Within HSE06 hybrid DFT, LiCaP (P-6m2) is found to have a calculated band gap Eg of 1.03 eV.

Within an optimally tuned hybrid with spin-orbit coupling, Rb2LiVS4 (Fddd) is found to have a calculated band gap Eg of 3.44 eV.

ordered Hg₀.₅Zn₀.₅Se (R3m) was studied in HSE06 hybrid DFT, where its calculated band gap Eg equals 0.76 eV.

Within r2SCANh, ZnHfN₂ (P3m1) is found to have a calculated band gap Eg of 3.32 eV.

In experiments on Sr3BiN (Pm-3m), the optical gap is 0.89 eV (at an unstated temperature, by diffuse reflectance, on a powder). Within HSE06 hybrid DFT, Sr3BiN (Pm-3m) is found to have a calculated band gap Eg of 0.94 eV.

Within HSE06 hybrid DFT, ordered Ba₀.₇₅Sr₀.₂₅O (Amm2) is found to have a calculated band gap Eg of 3.52 eV.

Y₂Si₃O₃N₄ (P4̄2₁m) was studied in HSE06 hybrid DFT, where its calculated band gap Eg equals 4.10 eV.

Within r2SCAN meta-GGA, SrCu₃Ga₂ (Cmcm) is found to have a calculated band gap Eg of 0.00 eV.

KNaSe3 (Cmc21) was studied in HSE06 hybrid DFT, where its calculated band gap Eg equals 1.41 eV.

Within HSE06 hybrid DFT, SrAu2Se2 (I41/amd) is found to have a calculated band gap Eg of 2.27 eV.

Within r2SCAN meta-GGA, Mn₇Fe (Fm3̄m) is found to have a calculated band gap Eg of 0.00 eV.

Within HSE06 hybrid DFT, Cs₃Mg₂Cl₇ (I4/mmm) is found to have a calculated band gap Eg of 5.93 eV.